Calculated properties

Experiment gives GaCoMn2 (F-43m) a saturation moment per atom of 0.5125 μB (polycrystal, 5 K, SQUID VSM magnetisation). According to N12, Hg2CuTi-type GaCoMn2 (remark: doubtful) has a total magnetic moment per atom of 0.51 μB/atom.

According to PET-OMAD-S (machine-learned potential), Hf3Si (#139) has an atomic volume of 19.0 Å³ per atom.

According to DFT-r2SCAN, ordered Sr0.5Ca0.5CrO4(100) (#119) (11.1 Å thick film) has a CBM depth below vacuum of 4.88 eV.

According to DFT-r2SCAN, a hafnium substitutional on tantalum in Al3CoTa2 (#166) (substitution level 1/8) has a unit cell dimension a of 5.077 Å, a length of lattice vector c of 11.86 Å, a ⟨d⟩ from the doped site to its 16 NNs of 2.982 Å and a ΔV_atom/V_atom of 1.222 %.